First-principles data

Calculations on W3SiGe5 (C2) (+3.6% shear strain between [001] and [010]) with r²SCAN yield a calculated energy band gap of 0.0 eV. With PET-OMAD-S+D3(BJ) (machine-learned potential), we obtain for Al4SeS3Cl4 (P3m1) a bulk modulus B of 29 GPa. With PBEsol+DMFT, we obtain for VPt2Al (Fm-3m) a calculated energy band gap of 0.0 eV. Calculations on Mg4Mn4Si3Ge (No. 107) (+1.5% uniaxial strain parallel to [110]) with HISS (remark: not the ground state; doubtful) yield a cell volume per atom of 19 Å3/atom. Calculations on AuBiOTe (No. 67) with MS2 yield a density of states within about 0.2 eV of the Fermi energy of 0.021 states/eV per atom. Calculations on hexagonal-diamond Ge (P63/mmc) with r²SCAN yield a cell volume per atom of 23 Å3/atom. In experiments on Ge (Fd-3m), the volume is 22.63 Å³/atom (diffraction). With r²SCAN, we obtain for Be2Ge2P3As (No. 5) a harmonic mean of the directional hole effective masses of 0.259 m_e. Calculations on CuNb2Sb3 (No. 115) (-0.75% uniaxial strain parallel to [001]) with TM yield a cell volume per atom of 19 Å3/atom. Calculations on SnZrCl6 (No. 148) (+0.8% uniaxial strain parallel to [0001]) with r²SCAN (remark: without LO-TO splitting) yield an ω_max(Γ) of 323 cm-1. With HSEsol, we obtain for Ta4WCr (No. 123) a calculated energy band gap of 0.0 eV. With SevenNet-l3i5 (machine-learned potential), we obtain for YScNi4Ga2 (No. 187) a formation enthalpy of -0.6 eV/atom. With r²SCAN, we obtain for CaPd3B (No. 99) (remark: without LO-TO splitting) an ω_max(Γ) of 524 cm-1. With r²SCAN+D3(BJ), we obtain for chalcostibite CuSbS2 (+2.4% uniaxial strain parallel to [100]) a cell volume per atom of 21 Å3/atom. Experiment gives unstrained CuSbS2 (Pnma) a volume of 20.70 Å³/atom (diffraction). Calculations on BaAgSn (No. 187) with SevenNet-0 (machine-learned potential) (remark: doubtful: it relaxed to a cell whose proportions differ from the given one's by over 8%) yield a softest optical mode frequency at q = 0 (negative if unstable) of 59.78 cm-1. With PET-OMAD-S (machine-learned potential), we obtain for ZnInGaSe4 (No. 82) a softest optical mode frequency at q = 0 (negative if unstable) of 66.74 cm-1. With DFT-LDA, we obtain for CaAl2Se4 (No. 82) (remark: doubtful: it includes the strain energy of another functional's geometry) a formation enthalpy of -1.1 eV/atom. With SevenNet-l3i5 (machine-learned potential), we obtain for V3Pd (Cmmm) (remark: without LO-TO splitting) an ω_max(Γ) of 320 cm-1. Calculations on CaLuRh2 (No. 65) with r²SCAN yield a cell volume per atom of 19 Å3/atom. With PET-MAD-S 1.6 (machine-learned potential), we obtain for TaHfW4Mo2 (No. 115) a C44 of 96.05 GPa, a Poisson's ratio νH in the Hill approximation of 0.294, a polycrystalline P-wave velocity of 4.487 km/s, a shear sound speed (polycrystalline) of 2.424 km/s and a Debye temperature derived from elastic moduli of 315.8 K. Calculations on AgCuAl2O4 (P-6m2) with r²SCAN yield a unit cell dimension a of 2.864 Å, a lattice constant c of 11.78 Å, a density of 5.745 g/cm³, a mean nearest-neighbour distance of 1.916 Å, a shortest Al–neighbor distance in the first coordination shell of 1.910 Å and a maximum distance from Al to its first-shell neighbors of 1.912 Å. With rVV10, we obtain for Au2Ga2S3Se (No. 160) a formation enthalpy of -0.2 eV/atom. With r²SCAN, we obtain for Hf3ZrTi2Au3Cu3 (No. 35) (+2.4% uniaxial strain parallel to [001]) a maximum distance from Hf to its first-shell neighbors of 3.454 Å and a mean transverse normal strain of -0.905 %. With PET-MAD-S 1.6 (machine-learned potential), we obtain for Lu2SbTe (No. 160) a formation enthalpy of -1.3 eV/atom. With HSE, we obtain for MgHgO2 (No. 166) (-1.2% uniaxial strain parallel to [0001]) a calculated lowest direct bandgap of 3.681 eV. With vdW-DF-C09, we obtain for In4Al3Sb3As4 (No. 160) (at the lattice parameters of In4Ga3Sb3As4) a calculated energy band gap of 0.0 eV. With PBEsol+D3, we obtain for Cu2CdSiS2Se2 (No. 42) a bulk modulus B of 83 GPa. Calculations on In4AlP5 (No. 119) with PET-OMat-S (machine-learned potential) yield a C44 of 45.10 GPa, a Poisson's ratio νH in the Hill approximation of 0.270, a Vickers hardness predicted by an empirical model of 5.132 GPa, a polycrystalline P-wave velocity of 5.051 km/s, a shear sound speed (polycrystalline) of 2.835 km/s and a Debye temperature derived from elastic moduli of 320.5 K. Calculations on GaVO4 (No. 82) (2 GPa) with HSE yield a calculated energy band gap of 5.1 eV. With GGA-PBEsol, we obtain for Ti2TaMoNb2C6 (No. 5) (biaxially strained by -1.5% in the (001) plane) (remark: without LO-TO splitting) an ω_max(Γ) of 728 cm-1. With HSE, we obtain for BaSr2TiSn2O9 (No. 156) a calculated energy band gap of 4.7 eV. Calculations on kesterite Cu2ZnGeS4 (biaxially strained by +3% in the (100) plane) with HSE yield a cell volume per atom of 19 Å3/atom. With PET-OMat-S (machine-learned potential), we obtain for MgTi4SnC2 (No. 187) a bulk modulus B of 105 GPa.